Compound	Space group	Case	Functional	Result	experimental value
gamma-titanium monoaluminide	-	In_Al, 1 in 16	PBEsol	lattice parameter a 2.802 Å; c 4.059 Å; average distance from the impurity site to the 12 nearest atoms 2.881 Å; per-atom volume change ΔV/V_0 1.018 %	-
ordered Sn0.5Ge0.25Si0.25O2	Cmm2, no. 35	-	PBE	lattice parameter a 6.486 Å; lattice constant b 6.502 Å; c 6.067 Å	-
YbZrSi2	Amm2, no. 38	-	PBE	lattice parameter a 3.742 Å; lattice constant b 4.094 Å; c 10.39 Å; mass per unit volume 6.686 g cm⁻³; average nearest-neighbour interatomic distance 2.640 Å; shortest nearest-neighbor distance 2.449 Å	-
sulvanite copper niobium sulfide	P-43m, no. 215	-	PBEsol	lattice parameter a 5.422 Å	a = 5.5 Å (294 K, diffraction)
ordered Cd0.5Zn0.5Se	R3m, no. 160	Cu_Zn, 1 in 7	PBE	lattice parameter a 4.185 Å; c 20.75 Å; average distance from the impurity site to the 4 nearest atoms 2.463 Å; per-atom volume change ΔV/V_0 -0.879 %	-
ordered WSe1.25Te0.75	Cm, no. 8	P_Se (site 4 of 5), 1 in 10	PBE+D3(BJ)	lattice parameter a 26.66 Å; lattice constant b 3.366 Å; c 5.803 Å; average distance from the impurity site to the 3 nearest atoms 2.412 Å; per-atom volume change ΔV/V_0 -1.277 %	-
beta-Y2Si2O7	C2/m	-	PBEsol	lattice parameter a 6.854 Å; lattice constant b 8.966 Å; c 4.740 Å	a = 6.873, b = 8.97, c = 4.718 Å (298 K, on the paper's own axes)
Ti3WC2	Ima2	N substituting for C (next to 4 Ti and 2 W), 1 in 8	r2SCAN	lattice parameter a 6.207 Å; lattice constant b 7.874 Å; c 6.225 Å; average distance from the impurity site to the 6 nearest atoms 2.095 Å; per-atom volume change ΔV/V_0 -0.776 %	-
CoPt2Cu	Pmmm, no. 47	Pd_Pt, 6.25% Pd	PBEsol	lattice parameter a 2.705 Å; lattice constant b 3.582 Å; c 5.411 Å; average distance from the impurity site to the 12 nearest atoms 2.649 Å; per-atom volume change ΔV/V_0 -0.121 %	-
ordered W0.75Mo0.25STe	Pm, no. 6	-	r2SCAN+D3(BJ)	lattice parameter a 5.907 Å; lattice constant b 3.338 Å; c 13.55 Å	-
SnGeO4	Cmmm	N substituting for O (next to 2 Ge and 1 Sn), 1 in 16	PBEsol	lattice parameter a 6.473 Å; lattice constant b 6.590 Å; c 3.066 Å; average distance from the impurity site to the 3 nearest atoms 2.019 Å; per-atom volume change ΔV/V_0 0.968 %	-
4H-GeC	P63mc	B substituting for Ge (site 2 of 2), under -2% of biaxial strain in the (0001) plane, 1 in 16	PBEsol	lattice parameter a 3.157 Å; c 10.55 Å; average distance from the impurity site to the 4 nearest atoms 1.749 Å; per-atom volume change ΔV/V_0 -1.092 %	-
sodium orthostannate	P-1, no. 2	-	PBEsol	lattice parameter a 5.875 Å; lattice constant b 5.887 Å; c 8.847 Å	-
kesterite Ag2ZnGeS4	-	In_Ge, 1 in 4	PBEsol	lattice parameter a 5.637 Å; c 10.66 Å; average distance from the impurity site to the 4 nearest atoms 2.448 Å; per-atom volume change ΔV/V_0 1.516 %	-
TiMo3N2	Imm2, no. 44	-	PBE	lattice parameter a 4.245 Å; lattice constant b 4.263 Å; c 7.978 Å	-
ordered InSe0.75S0.25	C2/m, no. 12	-	PBE+D3(BJ)	lattice parameter a 33.98 Å; lattice constant b 3.995 Å; c 6.917 Å; ∠(a, c) of the conventional cell 101.4 deg	-